We ran HSE06+D3 on In3GaSe3S (Cm) (+2% biaxial strain in the (100) plane) and found that its theoretical band gap is 1.04 eV.
When KMgAsO4 (I-4) is calculated with DFT-HSE06, the theoretical band gap is 5.81 eV.
When HfNiGa (P-62m) (+3% isotropic strain within the (0001) plane) is calculated with DFT-HSE06, the theoretical band gap is 0.00 eV.
Experiment gives unstrained NbGe2 (P6222) a band gap of 0 eV (a metal, no gap). When NbGe2 (I4/mmm) (+1.5% isotropic strain within the (001) plane) is calculated with vdW-DF2, the theoretical band gap is 0.00 eV.
We ran DFT-HSE06 on PbSnGePAs (P1) and found that its theoretical band gap is 0.00 eV.
We ran DD-RSH-CAM on Pb2TiO4 (I4/mmm) (at the lattice parameters of Ca2TiO4) and found that its theoretical band gap is 2.39 eV.
When PbZnSe2 (Pmc21) is calculated with DFT-r2SCAN, the theoretical band gap is 1.25 eV.
When ZnTiF6 (Fm-3m) is calculated with DFT-PBEsol, the theoretical band gap is 4.34 eV.
When MgAg2SnSe4 (I-42m) (-1.5% isotropic strain within the (110) plane) is calculated with PBEsol+D3(BJ), the theoretical band gap is 0.00 eV.
When Ba2LaRuO6 (R-3) is calculated with GW (G₀W₀@r2SCAN), the theoretical band gap is 1.87 eV.
We ran DSH on Ruddlesden-Popper Ba2SnO4 (I4/mmm) (+4.5% shear strain between [110] and [001]) (remark: doubtful: differences from other cells or methods may come from unequal k-meshes, smearings or other settings) and found that its theoretical band gap is 5.63 eV.
When CaZnV2O7 (C2) is calculated with DFT-HSE06, the theoretical band gap is 4.52 eV.
When Co3CuInBi (P3m1) is calculated with DFT-PBEsol, the theoretical band gap is 0.00 eV.
We ran DFT-HSE06 on In5GaSb6 (C222) (+1% isotropic strain within the (010) plane) and found that its theoretical band gap is 0.17 eV.
When HfTiPt9In (I4/mmm) is calculated with DFT-r2SCAN, the theoretical band gap is 0.00 eV.
When BS (rhombohedral (r-BS), R-3m) is measured, the optical gap is 3.1 eV (powder, absorption onset at 400 nm, p-type, UV-vis absorption). When BS (Fmm2) is calculated with DFT (LDA), the theoretical band gap is 1.83 eV.
We ran DFT-HSE06 on BaFeCoP2 (F222) and found that its theoretical band gap is 0.00 eV.
When Pt3PdSe8 (R-3m) (strained +3.6% in shear between [11-20] and [0001]) is calculated with HSE06+D3(BJ), the theoretical band gap is 0.00 eV.
When Pb4Ge3Sn (Cmm2) is calculated with LAK, the theoretical band gap is 0.00 eV.
We ran M06-SX on SrMoS4 (I41/amd) (+3% biaxial strain in the (001) plane) and found that its theoretical band gap is 2.19 eV.
We ran HSE06+D3(BJ) on AgC4N3 (Ima2) and found that its theoretical band gap is 4.68 eV.
We ran vdW-DF-C09 on Sr2CuNiO3Se (P4/nmm) and found that its theoretical band gap is 0.00 eV.
When LaIrCoSi2 (I-4m2) is calculated with DFT-HSE06, the theoretical band gap is 0.00 eV.
When ScGaAl2O6 (P-3m1) (-3% uniaxial strain along [0001]) is calculated with DFT-r2SCAN, the theoretical band gap is 4.11 eV.